{"formula": "LiWN2H3", "sg": "P-6m2", "xc": "vdW-DF3-opt2", "average volume per atom [A^3/atom]": 9}
{"formula": "WSiO4", "sg": "C2/m", "xc": "r2SCAN+U", "average volume per atom [A^3/atom]": 9}
{"formula": "AuSbO3", "sg": "C2/m", "xc": "r2SCAN+rVV10", "average volume per atom [A^3/atom]": 15}
{"formula": "Ni2GeP5", "sg": "C2/m", "xc": "DFT-r2SCAN", "average volume per atom [A^3/atom]": 15}
{"formula": "GeO2", "sg": "Pa-3", "xc": "DFT-r2SCAN", "average volume per atom [A^3/atom]": 9, "experiment": "GeO2 (P42/mnm): volume 9.21 Å³/atom (diffraction)"}
{"formula": "CsCuO2", "sg": "Immm", "xc": "r2SCAN+rVV10", "average volume per atom [A^3/atom]": 21, "experiment": "CsCuO2 (Cmcm): volume 21.59 Å³/atom (diffraction)"}
{"formula": "NaSrRh4B4", "sg": "F222", "xc": "DFT-r2SCAN", "average volume per atom [A^3/atom]": 15}
{"formula": "AgYS2", "sg": "R-3m", "xc": "DFT-r2SCAN", "average volume per atom [A^3/atom]": 21}
{"formula": "LaCuSn2", "sg": "Cmcm", "xc": "DFT-r2SCAN", "average volume per atom [A^3/atom]": 24}
{"formula": "SmSI", "sg": "R-3m", "xc": "r2SCAN+rVV10", "average volume per atom [A^3/atom]": 33, "experiment": "volume 32.46 Å³/atom (diffraction)"}
{"formula": "Ge2AsP3", "sg": "Pnma", "xc": "DFT-r2SCAN", "average volume per atom [A^3/atom]": 24}
{"formula": "Bi2HgSe2Cl4", "sg": "C2/m", "xc": "DFT-r2SCAN", "average volume per atom [A^3/atom]": 27}
{"formula": "KCuThTe3", "sg": "Cmcm", "xc": "DFT-r2SCAN", "average volume per atom [A^3/atom]": 34}
{"formula": "YAu6", "sg": "R-3", "xc": "DFT-r2SCAN", "average volume per atom [A^3/atom]": 19}
{"formula": "Cd5Zr2Se4Cl10", "sg": "P2", "xc": "r2SCAN+rVV10", "average volume per atom [A^3/atom]": 28}
{"formula": "Li11V2O4F9", "sg": "R-3m", "xc": "r2SCAN+U", "average volume per atom [A^3/atom]": 8}